Calculated properties

We ran r2SCAN on a freestanding sheet of WTe2 and found that its calculated band gap is 1.11 eV.
We ran LDA on a (11-20)-oriented surface of rhombohedral Ca2N in R-3m (8.9 Å thick film) and found that its calculated band gap is 0.00 eV.
We ran LAK on orthorhombic Pt10TlInAsP in Pmm2 and found that its calculated band gap is 0.00 eV.
We ran HSE06@PBE on a (110) surface slab of AlN (thickness ≈ 11 Å, Ga substituted for the outermost Al) and found that its calculated band gap is 3.74 eV.
We ran GLLB-SC on In2O3 in P3121 and found that its calculated band gap is 1.77 eV. When In2O3 (Ia-3) is measured, the optical gap is 3.75 eV (direct, undoped).
When a (010)-oriented surface of orthorhombic Ge2N2O in Cmc21 (5.8 Å thick film) is calculated with HSE06@PBE, the calculated band gap is 2.69 eV.
We ran PBE0 on triclinic Bi4Sb4SeSTe10 in P1 and found that its calculated band gap is 1.03 eV.
We ran PBE on trigonal Cd2MgSeTe2 in P3m1 and found that its calculated band gap is 0.64 eV.
We ran HSE06 on monoclinic YLuSi2O7 in C2 and found that its calculated band gap is 6.47 eV.
We ran PBEsol on a (010)-oriented surface of monoclinic In3PAsSb in Cm (4.4 Å thick film) and found that its calculated band gap is 1.45 eV.
When orthorhombic Rb2Sn2Cl5Br in Cmmm is calculated with PBE0, the calculated band gap is 1.88 eV.
When tetragonal Sc2Ni2Sn in P4/mbm is calculated with LDA, the calculated band gap is 0.00 eV.
We ran PBEsol on the (001) surface of CoCu2 in I4/mmm (11.0 Å film) and found that its calculated band gap is 0.00 eV.
When a (001) film of ScN (about 9 Å thick, with In for the outermost Sc) is calculated with HSEsol, the calculated band gap is 1.21 eV.
We ran PBEsol on a (100)-oriented surface of orthorhombic Ni2GeNb in Pmmn (6.0 Å thick film) and found that its calculated band gap is 0.00 eV.
We ran HSE06@PBE on the (100) surface of CdZn2Te3 in I-4m2 (6.6 Å film) and found that its calculated band gap is 2.17 eV.
We ran HSE06@PBE on a (001)-oriented surface of diamond cubic Si in Fd-3m (film thickness: 21.8 Å, termination: H) and found that its calculated band gap is 1.40 eV. Experimentally, bulk Si (diamond cubic, Fd-3m) has a band gap of 1.17 eV (0 K, literature experimental gap versus temperature).
We ran rev-vdW-DF2 on a freestanding sheet of monoclinic In3GaSe3S in Cm (2-layer slab) and found that its calculated band gap is 0.96 eV.
When hexagonal WS2 in P63/mmc is calculated with LDA, the calculated band gap is 0.81 eV. Experimentally, it has a band gap of 1.35 eV (indirect).
When a sheet of BiSbSeTe2 is calculated with GLLB-SC, the calculated band gap is 1.48 eV.
When monoclinic In3AlGa2S3Se3 in Cm is calculated with PBE0@PBE, the calculated band gap is 2.25 eV.
We ran vdW-DF-C09 on monoclinic Sn5GeSi2 in Cm and found that its calculated band gap is 0.00 eV.
We ran r2SCAN+rVV10 on a (10-10)-oriented surface of trigonal Cu2InAlO4 in P-3m1 (5.3 Å thick film) and found that its calculated band gap is 0.88 eV.
When Cu3Se2 in P-421m is calculated with vdW-DF2, the calculated band gap is 0.00 eV.